First-principles data

Within r²SCAN+U, BaTa2V2O11 (R-3m) is found to have a V/N of 15.7 Å^3/atom.
Within r²SCAN, YFe4Al8 (I4/mmm) is found to have a V/N of 14.6 Å^3/atom.
Within r²SCAN+rVV10, rhombohedral ZrKS2 (#166) is found to have a V/N of 22.2 Å^3/atom.
orthorhombic Al2SiTe (#33) was studied in r²SCAN, where its V/N equals 26.4 Å^3/atom.
orthorhombic InLi5Cl8 (#65) was studied in r²SCAN, where its V/N equals 19.9 Å^3/atom.
Within r²SCAN, orthorhombic Pd3Ca2Si5 (#72) is found to have a V/N of 17.2 Å^3/atom.
Within r²SCAN, cubic SnZnF6 (#225) is found to have a V/N of 15.7 Å^3/atom. As measured, SnZnF6 (R-3) has a volume of 13.55 Å³/atom (diffraction).
rhombohedral FeNi2SbO6 (#146) was studied in r²SCAN+U, where its V/N equals 10.5 Å^3/atom.
Within r²SCAN, trigonal Nb2ZrBa3O9 (#164) is found to have a V/N of 14.1 Å^3/atom.
Within r²SCAN+U, Mn3WO6 (R-3) is found to have a V/N of 11.9 Å^3/atom. Experiment gives it a volume of 11.96 Å³/atom (diffraction).
inverse perovskite InTi3N was studied in r²SCAN, where its V/N equals 14.8 Å^3/atom.
perovskite RhCaO3 was studied in r²SCAN, where its V/N equals 11.3 Å^3/atom.